Computed values

With r2SCAN, we obtain for rhombohedral NaClO3 in R3m (remark: without LO-TO splitting) a highest-frequency Γ mode without LO–TO splitting of 944 1/cm. In the lab, NaClO3 (P213) shows a highest zone-centre phonon of 984 cm⁻¹ (Raman).

Calculations on Ti2BC in P-3m1 with PBEsol, fully quasi-harmonic yield an average linear CTE at 300 K from full quasi-harmonic PBEsol calculations of 5.0 ppm/°C.

Calculations on Zr2NbH2 in I4/mmm with isotropic Eliashberg theory in PBEsol yield an isotropic Eliashberg T_c of 6.4 K.

With HSE06, we obtain for orthorhombic perovskite BaZrS3 a calculated direct band gap of 1.80 eV. When it is measured, the band gap is 1.7 eV (distorted perovskite, powder, photoluminescence and diffuse reflectance).